## GaSb, doped with 10^18.16 cm⁻³ Zn, grown at 400 °C with anion share 0.62
VASP (PBEsol) results
remark: in holes, at the solubility limit
log10 doping limit (cm⁻³): 20.52

## germanium telluride (space group P6<sub>3</sub>mc)
r²SCAN+rVV10 results
cell volume per atom: 29 Å³/atom
experimental value: GeTe (Fm-3m): volume 27.27 Å³/atom (diffraction)

## Al1 Cl1 H4 Sr1 (space group P-1)
r2SCAN results
cell volume per atom: 19 Å³/atom

## Al1 Ni1 Tb1(11-21) slab (space group P-62m)
RPBE results
RPBE ΔE<sub>ads</sub>(*C): 2.07 eV

## Hf2PdH2 (space group I4/mmm), (101) surface
r2SCAN results
surface energy γ: 1.9 J/m2

## Bi4Si9O24 (space group P-6)
r2SCAN results
E<sub>f</sub>: -2.6 eV/atom

## CaAuBi (space group F-43m), (100) surface
PBE results
surface energy γ: 0.6 J/m2

## Ag6 Ba2 S5 (space group P-1)
r²SCAN+rVV10 results
computed band gap E<sub>g</sub>: 1.0 eV

## rutile-type chromium dioxide
r2SCAN results
E<sub>f</sub>: -2.2 eV/atom
experimental value: formation enthalpy -598 kJ/mol, or -2.066 eV/atom (298 K)

## Si: the Si(001) surface with 1 B, 1 Cl and 3 H added, and 1 Si removed, structure 991321
Our DFT code (PBEsol) results
energy referenced to the starting point: -3.40 eV

## Au4 Ca3 (space group Pmma)
PBE results
computed band gap E<sub>g</sub>: 0.0 eV

## Bi1 F8 In1(10-12) slab (space group P6<sub>2</sub>22)
band alignment in G0W0 (on r²SCAN's bands) results
ionization energy (G0W0): 12.27 eV
depth of the G0W0 conduction band minimum below the vacuum level at the most stable surface: 6.64 eV

## Ba1 Ir2 Sn2 (space group I4/mmm), no spin
PBE results
ρ<sub>calc</sub>: 10.49 g cm⁻³
cohesive energy per atom: 4.97 eV/atom
electronic DOS g(E<sub>F</sub>): 0.49 per eV per atom

## P3 W2 (space group C2/m)
r2SCAN results
E<sub>f</sub>: -0.4 eV/atom

## Al1 Cl6 Tb1 (space group P4<sub>2</sub>nm)
a learned potential, on a structure that the potential relaxed and DFT didn't results
volume after relaxation with a machine-learning interatomic potential instead of DFT: 24.63 Å³/atom
energy of formation ΔE<sub>f</sub> from a machine-learned interatomic potential at the geometry optimized with that potential rather than DFT: -2.156 eV/atom
ML-potential decomposition energy (negative if stable, structure relaxed by the potential and not by DFT): 71 meV/atom

## PtInCl7 (space group C222)
r²SCAN+rVV10 results
total magnetic moment per atom: 0.0 μ_B/atom